tetragonal ScNa₂H₅ (P4/mmm, no. 123) by SCAN → volume 15.8 A^3/atom
cubic PbMgBa₆O₂ (Fm3̄m, no. 225), +2% biaxial strain in the (001) plane by DFT-PBEsol → volume 33.0 A^3/atom
trigonal Ga₂Cr₂Se₅ (P3̄m1, no. 164) by r²SCAN+rVV10 → volume 22.4 A^3/atom
tetragonal AlFe₆Ge (P4/mmm, no. 123) by DFT-PBEsol → volume 11.6 A^3/atom
rhombohedral Nb₂Ca₃O₈ (R3̄m, no. 166) by DFT-r2SCAN → volume 14.5 A^3/atom
Mo2Co (I4/mcm), -2.25% uniaxial strain along [110] by DFT-r2SCAN → volume 13.7 A^3/atom
orthorhombic ordered In₀.₅Al₀.₅P₀.₅Sb₀.₅ (Pmc2₁, no. 26) by PET-OMAD-S (machine-learned potential) → volume 26.8 A^3/atom
tetragonal Al₄Co₃Pt (P4/mmm, no. 123), +0.75% uniaxial strain along [110] by DFT-r2SCAN → volume 12.1 A^3/atom
monoclinic LuYCl₂Br₄ (C2, no. 5), +1.5% biaxial strain in the (001) plane by PET-MAD-S 1.6+D3(BJ) (machine-learned potential) → volume 33.9 A^3/atom
orthorhombic ordered Ba₀.₅Sr₀.₅Mg₂.₅Hg₂.₅ (Pmmm, no. 47) by PET-OMat-S (machine-learned potential) → volume 26.7 A^3/atom
tetragonal Bi₃Cu₄K (P4/mmm, no. 123) by DFT-PBEsol → volume 22.3 A^3/atom
orthorhombic CS₂ (carbon disulfide) (Cmce, no. 64), at 0.5 GPa by r²SCAN+D3(BJ) → volume 24.2 A^3/atom
CdHg4SeTe4 (Imm2) by DFT-r2SCAN → volume 34.3 A^3/atom
tetragonal ScLuH₄F₂ (I4/mmm, no. 139) by DFT-r2SCAN → volume 16.5 A^3/atom
rhombohedral PbMgSSe (R3m, no. 160), +1.2% uniaxial strain along [0001] by DFT-PBEsol → volume 23.0 A^3/atom
magnesium aluminate spinel (Fd3̄m, no. 227), +1.5% uniaxial strain along [111] by DFT-r2SCAN → volume 9.5 A^3/atom; vs expt.: unstrained MgAl2O4 (Fd-3m): volume = 9.87 Å³/atom (diffraction)